DFT results

According to LDA, BaMnPb2 (I4/mmm) has a volume of 29.8 Å^3/atom. At the r²SCAN level, LiZr2S4 (C2/m) shows a volume of 20.5 Å^3/atom. According to PBE, zirconium germanate (ZrGeO4) (Cmmm) has a volume of 11.4 Å^3/atom. As measured, ZrGeO4 (I41/a) has a volume of 10.41 Å³/atom (diffraction). According to LDA, InB3N2P2 (Pmm2) has a volume of 13.9 Å^3/atom. According to PBEsol, TaCo3 (R-3m) (uniaxial [0001] strain of +3%) has a volume of 11.7 Å^3/atom. Experiment gives unstrained TaCo3 (R-3m) a volume of 12.21 Å³/atom (diffraction). At the r²SCAN+SOC level, MgZrCSe (P3m1) shows a volume of 22.1 Å^3/atom. According to PET-OMat-S (machine-learned potential), MnCoPtNi5 (Pmmm) (ε_biax = -1.5% in the (001) plane) has a volume of 11.5 Å^3/atom. According to LDA, zincblende boron arsenide has a volume of 13.4 Å^3/atom. In experiments on it, the volume is 13.63 Å³/atom (diffraction). At the r²SCAN level, Li7Sn2 (Cmmm) (uniaxial [010] strain of +1%) shows a volume of 17.7 Å^3/atom. In experiments on unstrained Li7Sn2 (Cmmm), the volume is 17.84 Å³/atom (diffraction). At the GFN1-xTB (tight binding) level, gamma-copper(I) iodide (ε_biax = +1% in the (111) plane) shows a volume of 30.0 Å^3/atom. Measurements on unstrained CuI (F-43m) find a volume of 29.08 Å³/atom (diffraction). At the PBE level, CuFePt3Ni3 (P-4m2) shows a volume of 13.1 Å^3/atom. At the PET-OMat-S+D3(BJ) (machine-learned potential) level, ordered GaSe0.625S0.375 (Pm) shows a volume of 23.5 Å^3/atom.